Calculated properties

We ran DFT (PBEsol) on fct FePt (under an applied pressure of 6 GPa) (remark: without LO-TO splitting) and found that its highest optical phonon frequency at Γ is 253 cm-1. When V2W3N5 (P-6m2) is calculated with DFT (PBEsol) (remark: without LO-TO splitting), the highest optical phonon frequency at Γ is 617 cm-1. We ran LAK on NbO (Pm-3m) (ε_[111] = +1%, uniaxial) and found that its cell volume per atom is 13.0 Å3/atom. Experimentally, unstrained NbO (Pm-3m) has a volume of 12.44 Å³/atom (diffraction). When TiV2Mn (Immm) is calculated with hybrid DFT (HSE06), the cell volume per atom is 13.0 Å3/atom. We ran BLYP on Zr2GaP (R-3m) and found that its lowest zone-center optical phonon frequency (negative if imaginary) is 137.8 cm-1. When Cd2HgZnSe4 (P3m1) is calculated with BLYP, the cell volume per atom is 30.3 Å3/atom. When Ga4Se3S2 (C2/m) is calculated with DFT (r2SCAN), the cell volume per atom is 20.3 Å3/atom. We ran DFT (r2SCAN) on ordered Sn0.125Si0.875C (P-4m2) and found that its cell length a is 3.136 angstrom, its unit-cell parameter c is 17.83 angstrom, its ρ is 3.896 g cm⁻³ and its average nearest-neighbour interatomic distance is 1.909 angstrom. When TiNbRh4Al2 (Pmm2) is calculated with SevenNet-l3i5 (machine-learned potential), the incompressibility is 166 GPa. When Sn2CuIn (P4/mmm) is calculated with HSE03 (remark: without LO-TO splitting), the highest optical phonon frequency at Γ is 132 cm-1. We ran HSE06+BSE on M-type LuTaO4 (C2/c) (remark: doubtful) and found that its binding energy of the first direct exciton is 0.813 eV and its RI at 589 nm (incl. excitons) is 2.188. We ran MACE-MPA-0 (machine-learned potential) on TlInRuH6 (P312) and found that its single-crystal elastic constant C44 is 11.04 GPa, its ν (Hill average) is 0.328, its isotropic aggregate VP is 3.407 km/s, its polycrystalline shear wave velocity is 1.723 km/s and its Debye temperature derived from elastic moduli is 245.2 K.